According to GGA-PBEsol, CrCu₄ in P1̄ (remark: not the ground state) has a V/N of 11.9 Å³ per atom. According to EAM (force field), Pt in Im-3m has a V/N of 15.7 Å³ per atom. When Pt (Fm-3m) is measured, the volume is 15.09 Å³/atom (diffraction). According to r²SCAN, Ru₃Ga in Fm3̄m has a V/N of 14.0 Å³ per atom. At the GGA-PBEsol level, rutile TaO₂ shows a V/N of 11.6 Å³ per atom. In experiments on TaO2 (I41/a), the volume is 11.31 Å³/atom (diffraction). At the GGA-PBEsol level, ZrNbNi₁₂Sb₂ in I4/mmm shows a V/N of 12.4 Å³ per atom. According to SevenNet-l3i5 (machine-learned potential), PbHg₂Te₃ in P3̄m1 (under 3 GPa) has a V/N of 29.3 Å³ per atom. According to PET-OMAD-S (machine-learned potential), CdTiO3 in Pnma (-1.6% uniaxial strain along [001]) has a V/N of 10.8 Å³ per atom. Experimentally, unstrained CdTiO3 (Pna21) has a volume of 11.03 Å³/atom (diffraction). At the r²SCAN+D3(BJ) level, CSe in Pnma shows a V/N of 27.0 Å³ per atom.